Computed values

Within EV93, MnSr₂S₂F₂ [P4̄m2] is found to have a largest spin moment on one atom of 4.152 μB.
InOsBa₂O₆ [Fm3̄m] was studied in GAM (remark: not the ground state), where its largest spin moment on one atom equals 1.993 μB.
Within SOGGA, a (100) slab of VCsSSe₂ [P1̄] (10.9-Å-thick slab) is found to have a largest spin moment on one atom of 0.909 μB.
zinc-blende manganese telluride was studied in SCAN+rVV10, where its largest spin moment on one atom equals 4.497 μB. In experiments on MnTe (NiAs type, P63/mmc), the ordered moment is 5 μB (for Mn).
The (11-20) surface of CsMnInCl6 [P312] (13.1 Å film) was studied in vdW-DF2, where its largest spin moment on one atom equals 4.426 μB.
Within r2SCAN, neutral Vac_Fe in Co₂FeCr [P4/mmm] (supercell of 32 atoms) (remark: doubtful) is found to have a largest spin moment on one atom of 3.055 μB.
nickel orthosilicate [Fd3̄m] was studied in HSE06, where its largest spin moment on one atom equals 1.713 μB. In experiments on Ni2SiO4 (Pnma), the ordered moment is 2.03 μB (for Ni, 2 K, neutron powder diffraction).
Within r2SCAN, N_O (site 1 of 2) in SnCoSc₂O₆ [R3] (1 in every 24 substituted) is found to have a largest spin moment on one atom of 2.843 μB.
Within HSE06, a (010) slab of WZrMn₂O₈ [Cmmm] (7.0-Å-thick slab) (remark: not the ground state) is found to have a largest spin moment on one atom of 3.508 μB.
Within PBEsol, neutral Vac_Cl in HfCs₂F₄Cl₂ [C2/m] (supercell of 36 atoms) (remark: doubtful: differences from other cells or methods may come from unequal k-meshes, smearings or other settings) is found to have a largest spin moment on one atom of 0.117 μB.
NbIrCo4 [F-43m] was studied in HSE06, where its largest spin moment on one atom equals 2.204 μB.
Within LDA, neutral Vac_Ge in a sheet of AlGeTe₃ (supercell of 40 atoms) is found to have a largest spin moment on one atom of 0.000 μB.
Within HSE06, PrCsS₂ [P6₃/mmc] is found to have a largest spin moment on one atom of 2.030 μB.
Within PBEsol, the (001) surface of MgMnF4 [C2/c] (5.5 Å film) is found to have a largest spin moment on one atom of 4.269 μB.
Within HSEsol, TiMnTe4 [P-3m1] is found to have a largest spin moment on one atom of 3.946 μB.
Within PBEsol, AcFePb2O6 [R3] is found to have a largest spin moment on one atom of 3.833 μB.
Within PBEsol, the (001) surface of MnGeO3 [C2/c] (7.7 Å film) (remark: not the ground state) is found to have a largest spin moment on one atom of 4.254 μB.
MgCr5TeSe7 [R3m] was studied in HSE06, where its largest spin moment on one atom equals 3.654 μB.
WMn₃O₆ [R3̄] was studied in r²SCAN+rVV10 (remark: not the ground state), where its largest spin moment on one atom equals 4.297 μB. Measurements on WMn3O6 (Ni3TeO6-type, R3) find an ordered moment of 4.4 μB (for Mn, 5 K, neutron powder diffraction).
CaLa3Fe4O12 [Pm] was studied in HISS, where its largest spin moment on one atom equals 4.131 μB.
Mo₂Br₇Cl [Cm] was studied in HSE06, where its largest spin moment on one atom equals 0.784 μB.
MnCuRbTeS [C222₁] was studied in HSE06 (remark: not the ground state), where its largest spin moment on one atom equals 4.429 μB and its energy of mixing from RbCuMnTe2 and RbCuMnS2 in the I-4m2 structure equals 17.71 meV/atom.
A (010) slab of Al₂FeLiO₆ [C2/m] (8.4-Å-thick slab) was studied in PBEsol (remark: not the ground state), where its largest spin moment on one atom equals 2.296 μB.
Within PBEsol+U, CoSnF6 [R-3] is found to have a largest spin moment on one atom of 2.798 μB.